At the r2SCAN+SOC level, BiSbO4 (space group Cmmm) (remark: doubtful) shows a CBM effective mass of 0.37 mₑ.

At the DFT (PBEsol) level, 21R-SiC (+1.5% uniaxial deformation along [0001], cell otherwise fixed) shows a hole conductivity effective mass (directional harmonic mean) of 0.697 mₑ, a total energy per atom referenced to zero strain of 3.838 meV/atom and a uniaxial normal stress (compression negative) of 7.917 GPa. Measurements on unstrained SiC (4H, P63mc) find a hole mass of 1 m_e (300 K).

According to DFT (PBE), a sheet of CdZnCl4 (+2% biaxial strain in its plane) (remark: without LO-TO splitting) has a top zone-centre optical mode of 234 cm-1.

At the PBE+U level, Cs₃MnNi₂F₉ (space group P6₃/mmc) shows a magnetization M of 0.00 μB per atom.

At the r2SCAN meta-GGA level, CsLiZnF₄ (space group P4/mmm) (at p = 8 GPa) shows a volume per atom of 14.0 A^3/atom.

According to DFT (PBE), In₂SbAlAs₄ (space group P3m1) (remark: doubtful) has an average DOS within approximately ±0.2 eV of the Fermi level of 0.107 states/eV per atom.

According to PET-OMat-S (machine-learned potential), Cs₃BiSbCl₉ (space group P3m1) has a ΔHf of -1.65 eV atom⁻¹.

According to DFT (PBE), SnPbGe₂Si₁₆ (space group Pm) (+3% (001) biaxial strain) has a volume per atom of 23.3 A^3/atom.

At the DFT-LDA level, V2WTiO8 (space group Pm) (on the lattice of Nb2WTiO8) shows an average DOS within approximately ±0.4 eV of the Fermi level of 0.386 states/eV per atom, a near-EF spin polarization of 60.22 % and a maximum atom-resolved spin moment of 1.642 μ_B.

At the DFT (PBEsol) level, Cu₂InAlO₄ (space group P3̄m1) (remark: without LO-TO splitting) shows a top zone-centre optical mode of 748 cm-1.

According to DFT (PBE), Ta₂Nb₅P₇ (space group C2/m) has a volume per atom of 16.4 A^3/atom.

According to PBE+D3(BJ), MgCdZnO₃ (space group P3m1) (-1% (112̄0) biaxial strain) (remark: doubtful) has a hole conductivity effective mass (directional harmonic mean) of 1.093 mₑ.

According to HSE06@PBE, Ga3B3N5As (space group Cm) (+2.4% uniaxial strain along [100]) has a computed band gap Eg of 1.35 eV.

At the DFT-LDA level, WS₂ (space group P6₃/mmc) (-2% (0001) biaxial strain) shows a total energy per atom referenced to zero strain of 14.15 meV/atom and an average in-plane stress (tensile positive) of -6.783 GPa.

At the SCAN level, Pb₂LuNbO₆ (space group Fm3̄m) (remark: doubtful) shows a hole conductivity effective mass (directional harmonic mean) of 1.655 mₑ.

According to optB88-vdW, Pb₃SnS₄ (space group P4/mmm) ((110) biaxial strain, ε∥ = +2.4%, ε⊥ = 0) has a computed band gap Eg of 0.20 eV.

According to DFT (PBEsol), hexagonal WC (space group P6̄m2) (at the lattice parameters of WN) has an average DOS within approximately ±0.2 eV of the Fermi level of 0.131 states/eV per atom, a G_Hill of 316.8 GPa, a VRH Young's modulus of 769.5 GPa, a single-crystal elastic constant C11 of 833.9 GPa, a single-crystal elastic constant C12 of 287.1 GPa and a single-crystal elastic constant C13 of 206.7 GPa. Experiment gives unstrained WC (P-6m2) a shear modulus of 265 GPa, a Young's modulus of 710 GPa, a C11 of 720 GPa (single crystal, ultrasonic pulse-echo), a C12 of 254 GPa (single crystal, ultrasonic pulse-echo) and a C13 of 267 GPa (single crystal).

At the SevenNet-l3i5 (machine-learned potential) level, Ti2TaVC4 (space group C2/m) (-4.5% biaxial strain in the (001) plane) shows a volume per atom of 9.6 A^3/atom.

According to DFT (PBEsol), LaGaO3 (space group Pm-3m) (at 4 GPa) has a volume per atom of 11.3 A^3/atom. In the lab, LaGaO3 (Pnma) at ambient pressure shows a volume of 11.74 Å³/atom (diffraction).

At the GW (G0W0@PBE) level, GaAl2P3 (space group P3m1) (on the lattice of GaAl2As3) shows a computed minimum direct band gap of 2.174 eV.

At the DFT (PBE) level, Cd₂SeTe (space group R3m) shows a ΔHf of -0.52 eV atom⁻¹.

According to r2SCAN meta-GGA, RbAgO (space group I4/mmm) (on the lattice of CsAgO) (remark: doubtful) has a hole conductivity effective mass (directional harmonic mean) of 4.590 mₑ.

At the SevenNet-0 (machine-learned potential) level, Cs₂IBr (space group Fm3̄m) (-1.6% (001) biaxial strain) shows a total energy per atom referenced to zero strain of 0.746 meV/atom and an average in-plane stress (tensile positive) of -0.187 GPa.

According to WC, an ultrathin sheet of HfSeTe has an average DOS within approximately ±0.2 eV of the Fermi level of 0.206 states/eV per atom.

According to DFT-LDA, Na₂TaNbO₆ (space group R3) (remark: doubtful) has a hole conductivity effective mass (directional harmonic mean) of 4.427 mₑ.

According to LAK, TiAgCoAl (space group Pmmm) (at the lattice parameters of TiRhCoAl) has a computed band gap Eg of 0.00 eV.

At the DFT-LDA level, Ru₅Si₃ (space group Pbam) (ε_[001] = -1.2%, uniaxial) shows an a of 5.214 Å, a b-axis length of 9.762 Å, a lattice constant c of 3.947 Å, a volumetric mass density of 9.747 g cm⁻³, an average nearest-neighbor distance of 2.406 Å and a shortest Si–neighbor distance in the first coordination shell of 2.365 Å.

According to DFT-LDA, SrPbPI (space group Pmm2) has a ΔHf of -0.68 eV atom⁻¹.

At the r2SCAN meta-GGA level, Y₃GaP₄ (space group Pm3̄m) (remark: doubtful) shows an average DOS within approximately ±0.2 eV of the Fermi level of 0.226 states/eV per atom.

According to DFT-LDA, InGa4As5 (space group R3m) has a ΔHf of -0.28 eV atom⁻¹.

At the HSE06@PBE level, Cs₄HfSnCl₁₂ (space group R3̄m) shows a computed band gap Eg of 4.35 eV.

At the HSE06 hybrid DFT level, InAlSb2 (space group P3m1) (-0.5% biaxial strain in the (0001) plane) shows a computed band gap Eg of 1.03 eV.